Q: What does PBE give for TlGaAlP3 [#44]?
A: The volume is 23.1 Å³ per atom.

Task: estimate the vdW-DF-cx result for a 2D slab of beta-ZrNCl (1 layer).
Answer: calculated band gap 1.91 eV
Experiment gives bulk ZrNCl (R-3m) a band gap of 3.0 eV.

Q: What does HSE06@PBE give for the (100) surface of orthorhombic ZnGeN2 [Pna21] (8.3 Å film)?
A: The electron affinity is 4.32 eV.

Q: What does PBEsol give for Ba2SnPbO6 [I4/m]?
A: The volume is 14.8 Å³ per atom.

Task: estimate the PBEsol result for Ti substituting for In (site 2 of 5) in In5GaN6 [P3m1] (1 in 15).
Answer: calculated gap between filled and empty levels 0.000 eV

Task: estimate the r2SCAN+D3(BJ) result for a 2D slab of HfSSe [#12] (3 layers).
Answer: electron affinity 5.04 eV

Q: What does EAM (force field) give for CoPt2Ni2 [Imm2]?
A: The volume is 12.4 Å³ per atom.

Q: What does PBE give for a Co_Mn center (site 1 of 2) in triclinic Mn4Al11 (1 in 8)?
A: The net spin moment of the cell is 0.001 μB and the largest spin moment on one atom is 0.007 μB.

Task: estimate the HSE06@PBE result for the (11-20) face of Zn2SeTe [#156] (8.3 Å film).
Answer: calculated band gap 2.79 eV
Experimentally, bulk ZnSe0.5Te0.5 (alloy, F-43m) has a band gap of 2.3 eV.

Task: estimate the PET-OMat-S (machine-learned potential) result for HfZrTi2Ge2Si6 [#5].
Answer: volume 15.8 Å³ per atom

Task: estimate the PBEsol result for a neutral Si vacancy (site 2 of 2) in HfSi3O8 [C2/m] (24-atom cell).
Answer: mean outward shift of the defect site's first shell of neighbours 0.151 Å and largest shift of a host atom 0.369 Å

Task: estimate the PBEsol result for a 2D slab of 3R-MoS2 (1 layer).
Answer: calculated smallest direct gap 1.787 eV

Q: What does PBE give for the (001) face of rutile-type RuO2 (4.6 Å film)?
A: The density of states within about 0.2 eV of the Fermi level is 0.663 states/eV per atom.

Task: estimate the PBE result for the (110) face of MgO (10.4 Å film).
Answer: calculated band gap 2.05 eV
When bulk MgO (magnesia, Fm-3m) is measured, the band gap is 7.8 eV.

Q: What does PBE give for TiMo2 [#11] (remark: doubtful: it includes the strain energy of another functional's geometry)?
A: The formation energy is -0.07 eV per atom.

Q: What does PBEsol give for Rh [Fm-3m]?
A: The lattice constant a is 3.783 Å, the density is 12.63 g/cm³, the mean distance to the nearest neighbour is 2.675 Å and the shortest distance between two atoms is 2.675 Å.
As measured, it has a = 3.8 Å (fcc) and a density of 12.42 g/cm³ (293 K, X-ray).